When Ti2AgIn [P4/mmm] is calculated with SevenNet-l3i5 (machine-learned potential), the lowest ω_opt(Γ) (< 0 if imaginary) is 82.06 1/cm.
We ran PBEsol on BaSrPt [I4mm] and found that its intrinsic resistivity at 300 K is 56.5 μΩ·cm.
We ran PBEsol on PbIn₂CdO₆ [No. 148] and found that its mean atomic volume is 14.3 Å3/atom.
We ran PBEsol on Be₄Cd₂S₃Se₃ [No. 156] (remark: without LO-TO splitting) and found that its highest phonon wavenumber at q = 0 (without LO–TO splitting) is 633 1/cm.
When NiZrTi₂ [No. 123] is calculated with PBEsol, the ρ_calc is 6.353 g/cm^3, the nearest-neighbor distance averaged over all atoms is 2.683 Å, the unit-cell edge length a is 3.035 Å, the cell parameter along the c axis is 6.970 Å and the average distance from the Zr site to its 14 nearest neighbors is 3.054 Å.
When SnCoMnTi [No. 216] (+3% biaxial strain in the (001) plane, other dimensions held) is calculated with HSE06, the theoretical direct gap Eg,dir is 1.248 eV, the ΔE vs. the undeformed cell is 33.81 meV atom⁻¹ and the mean in-plane stress σ∥ (positive = tensile) is 12.46 GPa.
Measurements on unstrained CdS (sphalerite, F-43m) find a band gap of 2.4 eV. When zinc-blende cadmium sulphide [No. 216] (+0.8% uniaxial strain along [111]) is calculated with HSE06, the theoretical band gap Eg is 1.78 eV.
Experimentally, ZnP2 (P43212) has a band gap of 2.1 eV (single crystal, indirect gap). We ran HSEsol+SOC on zinc diphosphide [No. 33] and found that its theoretical band gap Eg is 2.10 eV.